Computed values

[DFT-PBEsol] RuPt4NiAl4 (space group Amm2): cell volume per atom = 14.5 Å³/atom
[HSE06+D3(BJ)] Bi2Te3-type In2Te3 (space group R-3m), +2.25% uniaxial strain along [11-20]: cell volume per atom = 29.1 Å³/atom [lab value: unstrained In2Te3 (F-43m): volume = 35.18 Å³/atom (diffraction)]
[DFT-r2SCAN] triclinic Tl2ScYSe4 (space group P-1, No. 2), P-1 ordering: cell volume per atom = 27.7 Å³/atom
[DFT-r2SCAN] monoclinic AgCuRb4P2 (space group Cm, No. 8): cell volume per atom = 30.3 Å³/atom
[DFT-r2SCAN] tetragonal GaNaTe2 (space group P-4m2, No. 115), +0.5% equibiaxial strain in (001): cell volume per atom = 34.3 Å³/atom
[DFT-r2SCAN] monoclinic AuAgV4S8 (space group Cm, No. 8), under 3 GPa: cell volume per atom = 18.3 Å³/atom
[DFT-PBEsol] orthorhombic PdPtBa2Si4 (space group Amm2, No. 38): cell volume per atom = 21.6 Å³/atom
[DFT-r2SCAN] rhombohedral Pb5S3SeTe (space group R3m, No. 160): cell volume per atom = 28.7 Å³/atom
[rev-vdW-DF2] α-mercury sulfide: cell volume per atom = 24.3 Å³/atom [lab value: volume = 23.55 Å³/atom (diffraction)]
[PET-OMat-S (machine-learned potential)] Co6AgRu2Al6 (space group Fmmm): cell volume per atom = 12.7 Å³/atom
[DFT-PBEsol] MnCr2GeS6 (space group R3), R3 order with 100% unlike pairs: cell volume per atom = 16.2 Å³/atom
[r2SCAN+rVV10] VPt3Se5Te3 (space group P3m1): cell volume per atom = 22.4 Å³/atom
[HSE03] trigonal Mo4Ti5 (space group P-3m1, No. 164), +1.2% equibiaxial strain in (10-10): cell volume per atom = 16.2 Å³/atom
[SevenNet-l3i5 (machine-learned potential)] monoclinic FeNb5 (space group C2/m, No. 12): cell volume per atom = 17.3 Å³/atom
[DFT-PBEsol] orthorhombic HgZnMg2Te4 (space group Amm2, No. 38): cell volume per atom = 32.2 Å³/atom
[TM] TiHfN2 (space group R-3m), at 8 GPa: cell volume per atom = 10.3 Å³/atom
[rMS-RPBEl] SrAg4Zn (space group P-6m2): cell volume per atom = 21.3 Å³/atom
[r2SCAN+rVV10] C10H6Se2 (space group P-1), at 1 GPa: cell volume per atom = 10.8 Å³/atom [lab value: C10H6Se2 (P-1) at ambient pressure: volume = 12.25 Å³/atom (298 K, diffraction)]
[DFT-r2SCAN] rhombohedral Mg5Hg2S4Se3 (space group R3m, No. 160): cell volume per atom = 25.1 Å³/atom
[r2SCAN+rVV10] monoclinic AlNi4Ca4 (space group C2/m, No. 12), -0.75% equibiaxial strain in (010): cell volume per atom = 19.9 Å³/atom
[DFT-r2SCAN] PbS (space group Pm-3m), at 3 GPa: cell volume per atom = 23.0 Å³/atom [lab value: PbS (Fm-3m) at ambient pressure: volume = 26.15 Å³/atom (diffraction)]
[DFT-PBEsol] monoclinic Ge6Se5 (space group C2/m, No. 12): cell volume per atom = 21.3 Å³/atom
[PET-OMat-S (machine-learned potential)] orthorhombic V2MgO5 (space group Cmcm, No. 63), ε_[001] = -2.4%, uniaxial: cell volume per atom = 13.1 Å³/atom
[PET-MAD-S 1.6+D3(BJ) (machine-learned potential)] monoclinic SbO2IF8 (space group P2_1/c, No. 14): cell volume per atom = 13.4 Å³/atom [lab value: volume = 14.60 Å³/atom (diffraction)]